First-principles data

Q: What does PET-OMAD-S (machine-learned potential) give for ordered In<sub>0.75</sub>Ga<sub>0.25</sub>Bi in P-4m2, tetragonal?
A: The volume is 36.3 Å³/atom.

Task: estimate the GGA-PBEsol result for Ti<sub>2</sub>MoGeSi<sub>5</sub> in C2, monoclinic (remark: without LO-TO splitting).
Answer: highest zone-center phonon frequency 408 cm-1

Task: estimate the GGA-PBEsol result for ScAgSiSn in Pmmm, orthorhombic.
Answer: volume 18.6 Å³/atom

Q: What does LDA give for CuGeP<sub>2</sub> in I-42d, tetragonal (+2% biaxial strain in the (001) plane)?
A: The density of states within about 0.2 eV of the Fermi level is 0.480 states/eV per atom, the energy relative to the unstrained cell is 4.191 meV/atom and the mean in-plane stress, positive in tension is 2.019 GPa.

Q: What does r²SCAN give for BaCaZnCd in F-43m, cubic (remark: doubtful)?
A: The phonon-limited resistivity at 300 K is 53.7 μΩ cm.

Task: estimate the EAM (force field) result for MoNiAl<sub>2</sub> in Fm-3m, cubic (+2% biaxial strain in the (001) plane).
Answer: energy relative to the unstrained cell -3.845 meV/atom and mean in-plane stress, positive in tension -1.533 GPa

Q: What does PET-OMAD-S (machine-learned potential) give for InAl<sub>2</sub>P<sub>2</sub>N in Imm2, orthorhombic?
A: The volume is 18.2 Å³/atom.

Q: What does GGA-PBEsol give for zinc oxide (-2.4% biaxial strain in the (10-10) plane) (remark: without LO-TO splitting)?
A: The highest zone-center phonon frequency is 537 cm-1.
In experiments on ZnO (P63mc), the highest zone-centre phonon is 552 cm⁻¹ (the silent B1 mode, at 10 K, by inelastic neutron scattering, on a single crystal).

Task: estimate the PET-OMAD-S (machine-learned potential) result for IrAl<sub>7</sub> in Cmmm, orthorhombic.
Answer: shear modulus (Hill average) 38.27 GPa, Young's modulus (Hill average) 103.2 GPa, Poisson's ratio (Hill average) 0.348, longitudinal speed of sound in a polycrystal 5.581 km/s, transverse speed of sound in a polycrystal 2.694 km/s and elastic Debye temperature 365.5 K

Q: What does GGA-PBEsol give for MoAl<sub>7</sub> in P2/m, monoclinic?
A: The elastic Debye temperature is 449.8 K.

Task: estimate the PET-OMat-S (machine-learned potential) result for Ni2AuGa in P4/mmm (+1.2% biaxial strain in the (001) plane).
Answer: energy relative to the unstrained cell 2.046 meV/atom and mean in-plane stress, positive in tension 2.036 GPa

Task: estimate the HSE06 result for Bi2N in I41/amd.
Answer: volume 21.1 Å³/atom

Q: What does BEEF-vdW give for V<sub>6</sub>RuPd in Pm-3, cubic?
A: The volume is 13.8 Å³/atom.

Task: estimate the r²SCAN result for LiAlS2 in P-3m1.
Answer: volume 15.8 Å³/atom

Task: estimate the GGA-PBEsol result for KAgTl<sub>2</sub>O<sub>2</sub> in Cm, monoclinic (on the lattice of KNaTl2O2) (remark: doubtful).
Answer: mean electronic relative permittivity 7.833 and long-wavelength refractive index (mean over directions) 2.799

Task: estimate the HSE06 result for Cs3RbH4Se4 in P1.
Answer: hole mass (harmonic mean over directions) 1.032 m_e and energy of mixing from CsHSe and RbHSe in the P-1 structure 3.117 meV/atom

Q: What does GGA-PBEsol give for Ba2CrO4 in I4/mmm (on the lattice of Ba2MoO4)?
A: The density of states within about 0.2 eV of the Fermi level is 0.531 states/eV per atom, the spin polarisation near the Fermi level is 99.91 % and the largest spin moment on one atom is 1.692 μB.

Q: What does r²SCAN give for Zr<sub>2</sub>InN in R-3m, rhombohedral?
A: The formation energy is -1.21 eV/atom.

Q: What does HSE06 give for CuBi<sub>2</sub>F<sub>8</sub> in C2/m, monoclinic?
A: The calculated band gap is 4.08 eV.

Q: What does OFR2 give for Rb<sub>2</sub>TaSCl<sub>5</sub> in I4mm, tetragonal (remark: doubtful)?
A: The mean electron effective mass is 1.62 m_e.

Q: What does r2SCAN+D3(BJ) give for WSSe in R3m, rhombohedral (+1.5% biaxial strain in the (0001) plane, other dimensions held)?
A: The energy relative to the unstrained cell is 7.124 meV/atom and the mean in-plane stress, positive in tension is 3.969 GPa.

Q: What does r2SCAN+D3(BJ) give for HfMoS4 in R3m (remark: without LO-TO splitting)?
A: The highest zone-center phonon frequency is 437 cm-1.

Task: estimate the PBE0 result for IrAsS in P2<sub>1</sub>3, cubic (on the lattice of IrSbS).
Answer: calculated smallest direct gap 3.336 eV

Task: estimate the r²SCAN result for Na<sub>2</sub>GeBr<sub>2</sub>Cl<sub>2</sub> in Cmmm, orthorhombic (+1% uniaxial strain along [010]).
Answer: longest distance from Br to its first shell of neighbours 3.003 Å and mean transverse strain -0.158 %